{"compound": "Ru5PtAg4Cu4", "space_group": "P-1", "method": "HSEsol", "calculated bandgap [eV]": 0.00}
{"compound": "WCo3Al2", "space_group": "P4/mmm", "method": "DFT-HSE06", "calculated bandgap [eV]": 0.00}
{"compound": "Mg4ZrZn5(1 1 0) surface", "space_group": "P4/mmm", "system": "slab thickness = 4.5 Å", "method": "DFT-r2SCAN", "calculated bandgap [eV]": 0.00}
{"compound": "palladium diselenide", "space_group": "Pa-3", "observed": "PdSe2 (distorted pyrite-type orthorhombic, Pbca): band gap 0.4 eV", "method": "HSE12", "calculated bandgap [eV]": 0.00}
{"compound": "TiCo2Al2", "system": "(100) film, about 11 Å thick, with Ge for the outermost Al", "method": "DFT-PBEsol", "calculated bandgap [eV]": 0.00}
{"compound": "SrFeRhAs2(1 0 0) surface", "space_group": "I-4m2", "system": "slab thickness = 6.0 Å", "method": "r2SCAN+rVV10", "calculated bandgap [eV]": 0.00}
{"compound": "RbNbCl6(11-20) surface", "space_group": "R-3", "system": "slab thickness = 4.7 Å", "method": "MS0", "calculated bandgap [eV]": 2.86}
{"compound": "PdAsS", "space_group": "P213", "method": "DFT-HSE06", "calculated bandgap [eV]": 0.00}
{"compound": "Ca2Ni3CuSi2(11-20) surface", "space_group": "P3m1", "system": "slab thickness = 9.9 Å", "method": "HSE12s", "calculated bandgap [eV]": 0.00}
{"compound": "ordered LiTa1.75Nb1.25O8", "space_group": "P1", "method": "DFT-HSE06", "calculated bandgap [eV]": 4.88}
{"compound": "iridium", "observed": "band gap 0 eV (a metal, no gap)", "method": "DFT-HSE06", "calculated bandgap [eV]": 0.00}
{"compound": "La3ScH4I8", "space_group": "Imm2", "method": "HSE06+D3", "calculated bandgap [eV]": 3.41}